DFT results

When InRbPH (#186) is calculated with r2SCAN meta-GGA, the mean atomic volume is 24.9 Å3/atom.
When Ga₂SiSe (#122) (-1% biaxial strain parallel to (100)) is calculated with DFT-LDA, the mean atomic volume is 22.4 Å3/atom.
We ran HSE06 hybrid DFT on MnFr₂I₂Cl₄ (#139) (+1% biaxial strain parallel to (001)) and found that its mean atomic volume is 36.7 Å3/atom.
In experiments on MoCl3 (C2/c), the volume is 22.32 Å³/atom (diffraction). We ran DFT-LDA on molybdenum trichloride (MoCl₃) (#167) and found that its mean atomic volume is 20.0 Å3/atom.
We ran SevenNet-l3i5 (machine-learned potential) on NaHClF (#31) and found that its mean atomic volume is 16.7 Å3/atom.
We ran HISS on Ag₂Hf (#191) and found that its mean atomic volume is 18.7 Å3/atom.
When CdSr₂PAs (#11) is calculated with DFT (PBEsol), the mean atomic volume is 27.6 Å3/atom.
When InCdAsTe (#160) is calculated with r2SCAN meta-GGA, the mean atomic volume is 31.7 Å3/atom.
We ran HSE06 hybrid DFT on Ga₅Y₃O₄ (#5) and found that its mean atomic volume is 17.9 Å3/atom.
When Cd₃SnSSe₃ (#160) is calculated with SevenNet-l3i5 (machine-learned potential), the mean atomic volume is 24.0 Å3/atom.
We ran PET-OMat-S (machine-learned potential) on CoMnF₆ (#148) (remark: not the ground state) and found that its mean atomic volume is 12.7 Å3/atom.
When Bi2O2Te (I4/mmm) is calculated with MACE-MPA-0 (machine-learned potential), the mean atomic volume is 20.6 Å3/atom.
When ZrSc₄Zn (#123) is calculated with DFT (PBEsol), the mean atomic volume is 21.6 Å3/atom.
We ran r2SCAN meta-GGA on ordered In₀.₇₅Ga₀.₂₅As₀.₇₅Sb₀.₂₅ (#6) (-0.75% [001] uniaxial strain) and found that its mean atomic volume is 28.6 Å3/atom.
When unstrained GaN (P63mc) is measured, the volume is 11.52 Å³/atom (diffraction). When cubic gallium nitride (+1.5% [111] uniaxial strain) is calculated with WC, the mean atomic volume is 11.9 Å3/atom.
Measurements on AlAg (R-3m) find a volume of 17.18 Å³/atom (diffraction). When AlAg (#10) is calculated with N12, the mean atomic volume is 16.5 Å3/atom.